{"compound": "MgZnO2", "space_group": "Pmmn", "method": "rigid-ion Morse (force field)", "volume [Å³ per atom]": 9.3}
{"compound": "TiOsTe", "space_group": "F-43m", "method": "PET-OMat-S+D3(BJ) (machine-learned potential)", "volume [Å³ per atom]": 18.9}
{"compound": "K₄InIBr₄", "space_group": "I4/m", "method": "PET-MAD-S 1.6+D3(BJ) (machine-learned potential)", "volume [Å³ per atom]": 36.8}
{"compound": "zinc-blende cadmium oxide", "method": "PET-OMat-S (machine-learned potential)", "volume [Å³ per atom]": 17.1, "measured": "CdO (Fm-3m): volume 12.95 Å³/atom (diffraction)"}
{"compound": "Be₄ZrTi", "space_group": "Immm", "system": "-0.5% isotropic strain within the (001) plane", "method": "hybrid DFT (HSE06)", "volume [Å³ per atom]": 12.3}
{"compound": "Ca2Ge", "space_group": "Fm-3m", "system": "-1.5% biaxial strain in the (001) plane", "method": "DFT (r2SCAN)", "volume [Å³ per atom]": 30.1, "measured": "unstrained Ca2Ge (P63mc): volume 31.39 Å³/atom (diffraction)"}
{"compound": "Sc6Co3NiZn2", "space_group": "I4mm", "method": "HISS", "remark": "doubtful", "volume [Å³ per atom]": 17.4}
{"compound": "KHClI", "space_group": "Pm", "system": "pressurized to 8 GPa", "method": "hybrid DFT (HSE06)", "volume [Å³ per atom]": 22.7}
{"compound": "Sc2BiSbO8", "space_group": "Immm", "method": "HISS+SOC", "volume [Å³ per atom]": 12.0}
{"compound": "GeSb₃", "space_group": "R-3m", "method": "hybrid DFT (HSE06)", "volume [Å³ per atom]": 28.8}
{"compound": "Ge3Sn6C", "space_group": "R3m", "system": "at 6 GPa", "method": "GAM", "volume [Å³ per atom]": 27.0}
{"compound": "Pt₂B", "space_group": "P6₃/mmc", "method": "DFT (r2SCAN)", "volume [Å³ per atom]": 12.8}
{"compound": "K2PdH2", "space_group": "I4/mmm", "method": "hybrid DFT (HSE06)", "volume [Å³ per atom]": 21.2}
{"compound": "Fr₄K₂IBr₅", "space_group": "Cm", "method": "r2SCAN+D3(BJ)", "volume [Å³ per atom]": 46.5}
{"compound": "Ge5Si3", "space_group": "Cm", "system": "-1% biaxial strain in the (010) plane", "method": "DFT (LDA)", "volume [Å³ per atom]": 21.1}
{"compound": "CsYO₂", "space_group": "R-3m", "method": "DFT-PBEsol", "volume [Å³ per atom]": 18.0}